{"formula": "fcc cobalt", "xc": "OFR2", "volume per atom [Å^3/atom]": 11, "measured": "volume 11.13 Å³/atom (291 K, diffraction)"}
{"formula": "LaSiO", "sg": "P4/nmm, No. 129", "xc": "r2SCAN", "volume per atom [Å^3/atom]": 21}
{"formula": "RaAg2MnV2O8", "sg": "P-3", "xc": "r2SCAN+U", "volume per atom [Å^3/atom]": 14}
{"formula": "SiTeS", "sg": "P2_1/c, No. 14", "xc": "HSE06+D3", "volume per atom [Å^3/atom]": 27}
{"formula": "intermetallic Ti2Sn", "sg": "P6_3/mmc, No. 194", "xc": "rev-vdW-DF2", "volume per atom [Å^3/atom]": 18, "measured": "volume 17.81 Å³/atom (diffraction)"}
{"formula": "Sc2Nb3Si3", "sg": "Cmcm", "xc": "r2SCAN", "volume per atom [Å^3/atom]": 17}
{"formula": "lithium manganese iron oxide Li4MnFe3O8", "sg": "C2/m, No. 12", "xc": "r2SCAN+U", "volume per atom [Å^3/atom]": 9}
{"formula": "intermetallic HfAu", "sg": "P4/nmm, No. 129", "xc": "r2SCAN", "volume per atom [Å^3/atom]": 19}
{"formula": "ordered BeSnAs0.5P1.5", "sg": "C2, No. 5", "xc": "r2SCAN+rVV10", "volume per atom [Å^3/atom]": 20}
{"formula": "intermetallic Pm3Tm", "sg": "P6_3/mmc, No. 194", "xc": "r2SCAN", "volume per atom [Å^3/atom]": 34}
{"formula": "Sr2PtGa", "sg": "R3m", "xc": "vdW-DF-cx", "volume per atom [Å^3/atom]": 33}
{"formula": "magnesium zinc oxide Mg2ZnO3", "sg": "Immm, No. 71", "xc": "r2SCAN+rVV10", "volume per atom [Å^3/atom]": 9}
{"formula": "Cu2MgSiS4", "sg": "I-42m, No. 121", "xc": "r2SCAN", "volume per atom [Å^3/atom]": 19, "measured": "Cu2MgSiS4 (Pmn21): volume 18.83 Å³/atom (293 K, diffraction)"}
{"formula": "Zr4GeTe3", "sg": "Pm-3m, No. 221", "xc": "r2SCAN", "volume per atom [Å^3/atom]": 24}
{"formula": "samarium zinc oxide Sm3ZnO", "sg": "Cmcm, No. 63", "xc": "r2SCAN", "volume per atom [Å^3/atom]": 22}
{"formula": "hafnium gallium carbide Hf2GaC", "sg": "P6_3/mmc, No. 194", "xc": "r2SCAN", "volume per atom [Å^3/atom]": 16}
{"formula": "lithium terbium antimonide LiTbSb2", "sg": "P4/nmm, No. 129", "xc": "r2SCAN", "volume per atom [Å^3/atom]": 25}
{"formula": "CsPbF3 (cesium lead fluoride)", "sg": "R3c, No. 161", "xc": "r2SCAN", "volume per atom [Å^3/atom]": 22, "measured": "volume 21.84 Å³/atom (diffraction)"}
{"formula": "intermetallic Y2Ga", "sg": "Pnma, No. 62", "xc": "r2SCAN+rVV10", "volume per atom [Å^3/atom]": 26}
{"formula": "Ca5Cu2", "sg": "C2/c", "xc": "r2SCAN", "volume per atom [Å^3/atom]": 31}
{"formula": "intermetallic Hf2TcAl", "sg": "Fm-3m, No. 225", "xc": "r2SCAN", "volume per atom [Å^3/atom]": 18}
{"formula": "holmium iron boride HoFe2B2", "sg": "I4/mmm, No. 139", "xc": "r2SCAN+rVV10", "volume per atom [Å^3/atom]": 11}
{"formula": "ScHf2C3", "sg": "P-3m1", "xc": "r2SCAN", "volume per atom [Å^3/atom]": 13}
{"formula": "intermetallic Ca2GaSn", "sg": "Amm2, No. 38", "xc": "r2SCAN", "volume per atom [Å^3/atom]": 28}
{"formula": "Zr2Sb", "sg": "I4/mmm", "xc": "r2SCAN", "volume per atom [Å^3/atom]": 23}
{"formula": "intermetallic TiHg", "sg": "P4/mmm, No. 123", "xc": "r2SCAN", "volume per atom [Å^3/atom]": 19, "measured": "volume 18.29 Å³/atom (diffraction)"}
{"formula": "V6MnGa", "sg": "Pm-3", "xc": "r2SCAN", "volume per atom [Å^3/atom]": 13}
{"formula": "magnesium chromium nitride Mg3CrN4", "sg": "Pmn2_1, No. 31", "xc": "r2SCAN", "volume per atom [Å^3/atom]": 12}
{"formula": "lithium calcium aluminum nitride LiCaAl3N4", "sg": "I4_1/a, No. 88", "xc": "r2SCAN", "volume per atom [Å^3/atom]": 11, "measured": "volume 11.13 Å³/atom (293 K, diffraction)"}
{"formula": "Ba3ZnTiWO9", "sg": "P63mc", "xc": "r2SCANh", "volume per atom [Å^3/atom]": 14}
{"formula": "intermetallic Ta11Al4", "sg": "P2/m, No. 10", "xc": "r2SCAN", "volume per atom [Å^3/atom]": 17}
{"formula": "Cd3(AsO4)2 (cadmium arsenate)", "sg": "P2_1/c, No. 14", "xc": "r2SCAN+rVV10", "volume per atom [Å^3/atom]": 14, "measured": "volume 13.91 Å³/atom (diffraction)"}